First-principles data

Ti3InN (Cmmm)
functional: DFT (r2SCAN)
remark: metallic, and in good metals electrons carry most of the heat
electronic part of the thermal conductivity at 300 K derived from the electrical resistivity via the W–F law: 8.9 W m-1 K-1
B/G: 2.04
longitudinal sound velocity: 6.19 km s⁻¹
S-wave velocity VS: 3.37 km s⁻¹
Debye velocity: 3.76 km s⁻¹
Debye temperature θD: 451 K
κ_min: 1.2 W m-1 K-1

YbAuBi intermetallic (P63mc)
functional: r2SCAN+rVV10
remark: metallic, and in good metals electrons carry most of the heat
Wiedemann–Franz estimate of the electron thermal conductivity in r2SCAN at 300 K: 8.5 W m-1 K-1
B/G: 3.39
longitudinal sound velocity: 2.64 km s⁻¹
S-wave velocity VS: 1.21 km s⁻¹
Debye velocity: 1.37 km s⁻¹
Debye temperature θD: 139 K
κ_min: 0.33 W m-1 K-1

hafnium aluminum nitride Hf3AlN (Cmcm)
functional: DFT (r2SCAN)
remark: metallic, and in good metals electrons carry most of the heat
electronic part of the thermal conductivity at 300 K derived from the electrical resistivity via the W–F law: 24 W m-1 K-1
B/G: 1.52
longitudinal sound velocity: 5.15 km s⁻¹
S-wave velocity VS: 3.05 km s⁻¹
Debye velocity: 3.38 km s⁻¹
Debye temperature θD: 394 K
κ_min: 0.96 W m-1 K-1

AsLaNZn (R3m)
functional: DFT (r2SCAN)
remark: metallic, and in good metals electrons carry most of the heat
electronic part of the thermal conductivity at 300 K derived from the electrical resistivity via the W–F law: 10 W m-1 K-1
B/G: 3.51
longitudinal sound velocity: 4.26 km s⁻¹
S-wave velocity VS: 1.94 km s⁻¹
Debye velocity: 2.18 km s⁻¹
Debye temperature θD: 236 K
κ_min: 0.60 W m-1 K-1

lutetium indium oxide Lu5In3O (I4/mcm)
functional: DFT (r2SCAN)
remark: metallic, and in good metals electrons carry most of the heat
electronic part of the thermal conductivity at 300 K derived from the electrical resistivity via the W–F law: 13 W m-1 K-1
B/G: 1.38
longitudinal sound velocity: 3.84 km s⁻¹
S-wave velocity VS: 2.33 km s⁻¹
Debye velocity: 2.57 km s⁻¹
Debye temperature θD: 265 K
κ_min: 0.57 W m-1 K-1

ScMo2Al4 intermetallic (I4/mmm)
functional: DFT (r2SCAN)
remark: metallic, and in good metals electrons carry most of the heat
electronic part of the thermal conductivity at 300 K derived from the electrical resistivity via the W–F law: 37 W m-1 K-1
B/G: 1.54
longitudinal sound velocity: 7.41 km s⁻¹
S-wave velocity VS: 4.37 km s⁻¹
Debye velocity: 4.85 km s⁻¹
Debye temperature θD: 567 K
κ_min: 1.4 W m-1 K-1

TiNiSi-type RuScSi
functional: DFT (r2SCAN)
remark: metallic, and in good metals electrons carry most of the heat
electronic part of the thermal conductivity at 300 K derived from the electrical resistivity via the W–F law: 11 W m-1 K-1
B/G: 2.82
longitudinal sound velocity: 6.29 km s⁻¹
S-wave velocity VS: 3.09 km s⁻¹
Debye velocity: 3.47 km s⁻¹
Debye temperature θD: 410 K
κ_min: 1.1 W m-1 K-1
observed: Debye temperature = 388 K (orthorhombic Co2P-type (TiNiSi-type), calorimetric, low-temperature specific heat)

ScNi4Cd (F-43m)
functional: DFT (r2SCAN)
remark: metallic, and in good metals electrons carry most of the heat
electronic part of the thermal conductivity at 300 K derived from the electrical resistivity via the W–F law: 62 W m-1 K-1
B/G: 2.09
longitudinal sound velocity: 5.66 km s⁻¹
S-wave velocity VS: 3.06 km s⁻¹
Debye velocity: 3.42 km s⁻¹
Debye temperature θD: 430 K
κ_min: 1.2 W m-1 K-1

BaAg5 intermetallic (P6/mmm)
functional: DFT (r2SCAN)
remark: metallic, and in good metals electrons carry most of the heat
electronic part of the thermal conductivity at 300 K derived from the electrical resistivity via the W–F law: 34 W m-1 K-1
B/G: 3.84
longitudinal sound velocity: 3.18 km s⁻¹
S-wave velocity VS: 1.40 km s⁻¹
Debye velocity: 1.58 km s⁻¹
Debye temperature θD: 166 K
κ_min: 0.41 W m-1 K-1

SrCaAg2 intermetallic (Amm2)
functional: DFT (r2SCAN)
remark: metallic, and in good metals electrons carry most of the heat
electronic part of the thermal conductivity at 300 K derived from the electrical resistivity via the W–F law: 53 W m-1 K-1
B/G: 2.21
longitudinal sound velocity: 3.33 km s⁻¹
S-wave velocity VS: 1.77 km s⁻¹
Debye velocity: 1.97 km s⁻¹
Debye temperature θD: 191 K
κ_min: 0.40 W m-1 K-1

ScZrAl intermetallic (P4/nmm)
functional: DFT (r2SCAN)
remark: metallic, and in good metals electrons carry most of the heat
electronic part of the thermal conductivity at 300 K derived from the electrical resistivity via the W–F law: 17 W m-1 K-1
B/G: 1.77
longitudinal sound velocity: 5.90 km s⁻¹
S-wave velocity VS: 3.35 km s⁻¹
Debye velocity: 3.73 km s⁻¹
Debye temperature θD: 402 K
κ_min: 0.92 W m-1 K-1

niobium nickel arsenide NbNiAs (Pnma)
functional: DFT (r2SCAN)
remark: metallic, and in good metals electrons carry most of the heat
electronic part of the thermal conductivity at 300 K derived from the electrical resistivity via the W–F law: 23 W m-1 K-1
B/G: 2.55
longitudinal sound velocity: 5.88 km s⁻¹
S-wave velocity VS: 2.98 km s⁻¹
Debye velocity: 3.34 km s⁻¹
Debye temperature θD: 412 K
κ_min: 1.1 W m-1 K-1

titanium niobium gallium carbide TiNbGaC (P-6m2)
functional: DFT (r2SCAN)
remark: metallic, and in good metals electrons carry most of the heat
electronic part of the thermal conductivity at 300 K derived from the electrical resistivity via the W–F law: 24 W m-1 K-1
B/G: 1.50
longitudinal sound velocity: 7.04 km s⁻¹
S-wave velocity VS: 4.18 km s⁻¹
Debye velocity: 4.63 km s⁻¹
Debye temperature θD: 572 K
κ_min: 1.5 W m-1 K-1

Mg6Al7 intermetallic (R-3m)
functional: DFT (r2SCAN)
remark: metallic, and in good metals electrons carry most of the heat
electronic part of the thermal conductivity at 300 K derived from the electrical resistivity via the W–F law: 76 W m-1 K-1
B/G: 2.38
longitudinal sound velocity: 6.53 km s⁻¹
S-wave velocity VS: 3.39 km s⁻¹
Debye velocity: 3.79 km s⁻¹
Debye temperature θD: 423 K
κ_min: 1.0 W m-1 K-1

strontium ruthenium phosphide SrRu2P2 (I4/mmm)
functional: DFT (r2SCAN)
remark: metallic, and in good metals electrons carry most of the heat
electronic part of the thermal conductivity at 300 K derived from the electrical resistivity via the W–F law: 32 W m-1 K-1
B/G: 1.80
longitudinal sound velocity: 5.15 km s⁻¹
S-wave velocity VS: 2.91 km s⁻¹
Debye velocity: 3.23 km s⁻¹
Debye temperature θD: 364 K
κ_min: 0.87 W m-1 K-1

lanthanum zinc silicide LaZnSi (P63/mmc)
functional: DFT (r2SCAN)
remark: metallic, and in good metals electrons carry most of the heat
electronic part of the thermal conductivity at 300 K derived from the electrical resistivity via the W–F law: 13 W m-1 K-1
B/G: 1.31
longitudinal sound velocity: 5.37 km s⁻¹
S-wave velocity VS: 3.30 km s⁻¹
Debye velocity: 3.64 km s⁻¹
Debye temperature θD: 384 K
κ_min: 0.83 W m-1 K-1

CN3Sn4Zr8 (P-3m1)
functional: DFT (r2SCAN)
remark: metallic, and in good metals electrons carry most of the heat
electronic part of the thermal conductivity at 300 K derived from the electrical resistivity via the W–F law: 34 W m-1 K-1
B/G: 1.82
longitudinal sound velocity: 5.81 km s⁻¹
S-wave velocity VS: 3.28 km s⁻¹
Debye velocity: 3.64 km s⁻¹
Debye temperature θD: 418 K
κ_min: 1.0 W m-1 K-1

strontium nickel ruthenium silicide SrNiRuSi2 (I-4m2)
functional: DFT (r2SCAN)
remark: metallic, and in good metals electrons carry most of the heat
electronic part of the thermal conductivity at 300 K derived from the electrical resistivity via the W–F law: 35 W m-1 K-1
B/G: 1.26
longitudinal sound velocity: 5.37 km s⁻¹
S-wave velocity VS: 3.33 km s⁻¹
Debye velocity: 3.67 km s⁻¹
Debye temperature θD: 421 K
κ_min: 0.99 W m-1 K-1

titanium vanadium phosphide TiVP (Pnma)
functional: DFT (r2SCAN)
remark: metallic, and in good metals electrons carry most of the heat
electronic thermal conductivity at 300 K from the Wiedemann–Franz law (PBEsol): 22 W m-1 K-1
B/G: 1.56
longitudinal sound velocity: 8.26 km s⁻¹
S-wave velocity VS: 4.85 km s⁻¹
Debye velocity: 5.38 km s⁻¹
Debye temperature θD: 673 K
κ_min: 1.8 W m-1 K-1

calcium titanium nitride CaTi2N3 (Immm)
functional: DFT (r2SCAN)
remark: metallic, and in good metals electrons carry most of the heat
electronic part of the thermal conductivity at 300 K derived from the electrical resistivity via the W–F law: 15 W m-1 K-1
B/G: 1.76
longitudinal sound velocity: 8.74 km s⁻¹
S-wave velocity VS: 4.97 km s⁻¹
Debye velocity: 5.53 km s⁻¹
Debye temperature θD: 722 K
κ_min: 2.0 W m-1 K-1

La3RhAl3Ge2 (P-62m)
functional: DFT (r2SCAN)
remark: metallic, and in good metals electrons carry most of the heat
electronic part of the thermal conductivity at 300 K derived from the electrical resistivity via the W–F law: 11 W m-1 K-1
B/G: 1.76
longitudinal sound velocity: 4.79 km s⁻¹
S-wave velocity VS: 2.72 km s⁻¹
Debye velocity: 3.03 km s⁻¹
Debye temperature θD: 319 K
κ_min: 0.71 W m-1 K-1

NdPtAl (Pnma)
functional: DFT (r2SCAN)
remark: metallic, and in good metals electrons carry most of the heat
electronic part of the thermal conductivity at 300 K derived from the electrical resistivity via the W–F law: 12 W m-1 K-1
B/G: 3.55
longitudinal sound velocity: 3.94 km s⁻¹
S-wave velocity VS: 1.78 km s⁻¹
Debye velocity: 2.01 km s⁻¹
Debye temperature θD: 217 K
κ_min: 0.55 W m-1 K-1

lanthanum zinc oxide La2ZnO2 (I4/mmm)
functional: DFT (r2SCAN)
remark: metallic, and in good metals electrons carry most of the heat
electronic part of the thermal conductivity at 300 K derived from the electrical resistivity via the W–F law: 11 W m-1 K-1
B/G: 2.60
longitudinal sound velocity: 3.90 km s⁻¹
S-wave velocity VS: 1.96 km s⁻¹
Debye velocity: 2.20 km s⁻¹
Debye temperature θD: 234 K
κ_min: 0.56 W m-1 K-1

scandium magnesium zirconium oxide Sc2MgZrO (P4/mmm)
functional: DFT (r2SCAN)
remark: metallic, and in good metals electrons carry most of the heat
electronic part of the thermal conductivity at 300 K derived from the electrical resistivity via the W–F law: 21 W m-1 K-1
B/G: 1.62
longitudinal sound velocity: 6.70 km s⁻¹
S-wave velocity VS: 3.90 km s⁻¹
Debye velocity: 4.33 km s⁻¹
Debye temperature θD: 492 K
κ_min: 1.2 W m-1 K-1